Simulation summary

formula; symmetry; system; functional; remark; result; experiment
orthorhombic La3Zn2Ga intermetallic; Cmmm, #65; -; BEEF-vdW; -; volume 27 Å³ per atom; -
Al8AsN7; F-43m; -; r²SCAN; -; "density 3.440 g/cm³; mean distance to the nearest neighbour 1.938 Å; lattice constant a 9.088 Å; mean distance from As to its 4 nearest neighbours 2.186 Å; mean distance from N to its 4 nearest neighbours 1.941 Å"; -
orthorhombic tantalum tungsten molybdenum phosphide (TaW2MoP4); Pmm2, #25; -; vdW-DF2; -; volume 16 Å³ per atom; -
triclinic GeSi2Sn3; P-1, #2; -; PET-MAD-S 1.6 (machine-learned potential); -; "longitudinal speed of sound in a polycrystal 4.475 km/s; transverse speed of sound in a polycrystal 2.540 km/s; elastic Debye temperature 278.8 K"; -
monoclinic AlGa3N2P2; Cm, #8; uniaxial strain ε = +1.5% along [010]; r²SCAN; -; "energy relative to the unstrained cell 2.137 meV/atom; uniaxial stress, positive in tension 2.970 GPa"; -
trigonal Hf3SSe3Te2; P3m1, #156; -; r2SCAN+rVV10; without LO-TO splitting; highest zone-center phonon 291 cm⁻¹; -
Nb4TaMo; P-3m1; -; HSE; -; formation energy 0.0 eV per atom; -
Ta2Ti2GeSi; P4mm; +1.5% shear strain between [110] and [001]; r²SCAN; -; lowest optical phonon at the zone centre (negative if imaginary) 76.68 cm⁻¹; -
anti-CdI2-type OTi2; P-3m1, #164; [11-20], [1-100] shear strain component = +1.5%; GGA-PBEsol; -; "density of states within about 0.2 eV of the Fermi level 0.363 states/eV per atom; mean Fermi velocity 3.675 10⁵ m/s; energy relative to the unstrained cell 1.085 meV/atom; shear stress 1.953 GPa"; -
tetragonal tantalum titanium carbide (TaTi4C5); I4/m, #87; -; MS-PBEl; doubtful: it includes the strain energy of another functional's geometry; formation energy -0.9 eV per atom; -
tetragonal lithium platinum hydride (LiPtH); P4/mmm, #123; -; BEEF-vdW; -; bulk modulus 96 GPa; -
monoclinic GeI2SeSr4; P2/m, #10; in the unit cell of Sr4GeTeI2; optB88-vdW; -; lowest optical phonon at the zone centre (negative if imaginary) 40.72 cm⁻¹; -
orthorhombic Cd2InN4P; Pmn21, #31; -; PBEsol+D3(BJ); -; computed band gap 0.2 eV; -
cubic SrYIr4 intermetallic; F-43m, #216; -; GGA-PBEsol; without LO-TO splitting; highest zone-center phonon 211 cm⁻¹; -
KRbLaSbSe4; P2/m; -; PET-OMat-S (machine-learned potential); -; "shear modulus (Hill average) 17.77 GPa; Young's modulus (Hill average) 44.91 GPa; Poisson's ratio (Hill average) 0.263; longitudinal speed of sound in a polycrystal 3.520 km/s; transverse speed of sound in a polycrystal 1.995 km/s; elastic Debye temperature 206.8 K"; -
rhombohedral AlAsSeZn; R3m, #160; -; mBJ; -; computed smallest direct gap 2.684 eV; -
tetragonal Pb3SSe2; I4/mmm, #139; -; HSE; -; computed band gap 0.8 eV; -
monoclinic GeLi2O4Rb2; C2/m, #12; -; r²SCAN; without LO-TO splitting; highest zone-center phonon 736 cm⁻¹; -
cubic InScCu4 intermetallic; F-43m, #216; -; vdW-DF2; -; density of states within about 0.2 eV of the Fermi level 0.119 states/eV per atom; -
Zr3SiO8; I-42m; -; GGA-PBEsol; without LO-TO splitting; highest zone-center phonon 826 cm⁻¹; -
cubic cesium sodium zinc fluoride (Cs2NaZnF6); Fm-3m, #225; under 16 GPa; HSE; -; lowest optical phonon at the zone centre (negative if imaginary) -400.9 cm⁻¹; -
Tl2Te5; I4/m; -; r²SCAN; -; volume 37 Å³ per atom; -
monoclinic molybdenum tungsten sulfide (MoWS6); C2/m, #12; -; HSE; -; formation energy -0.2 eV per atom; -
monoclinic Ge2STe; Cm, #8; -1% (001) biaxial strain; GGA-PBEsol; -; computed band gap 0.3 eV; -
tetragonal CuO2Sr; -; -; HSEsol; -; lowest optical phonon at the zone centre (negative if imaginary) 158.4 cm⁻¹; -
orthorhombic Mo2RhNi intermetallic; Pmmm, #47; -; PET-OMAD-S (machine-learned potential); -; bulk modulus 251 GPa; -
tetragonal Sr2LaNi intermetallic; P4mm, #99; -; GGA-PBEsol; -; elastic Debye temperature 154.7 K; -
monoclinic titanium niobium selenide (TiNbSe4); P2/m, #10; +2% (001) biaxial strain; optB88-vdW; -; lowest optical phonon at the zone centre (negative if imaginary) 88.66 cm⁻¹; -
Al4GeO8; C2/m; +1% uniaxial strain along [100]; r²SCAN; -; volume 10 Å³ per atom; -
Mg3NSb; Pm-3m; on the lattice of Mg3NBi; HSE; -; computed smallest direct gap 1.571 eV; Mg3NSb (Pm-3m): smallest direct gap = 1.3 eV (film, 295 K, optical absorption onset)
rhombohedral Al4AsInSb4; R3m, #160; uniaxial strain ε = +0.75% along [11-20]; HSE03; -; computed band gap 0.3 eV; -
3R-WSe2; R3m; +0.5% biaxial strain in the (0001) plane; HSE06+D3(BJ); -; computed band gap 1.3 eV; unstrained WSe2 (2H): band gap = 1.2 eV (indirect, bulk, approximate)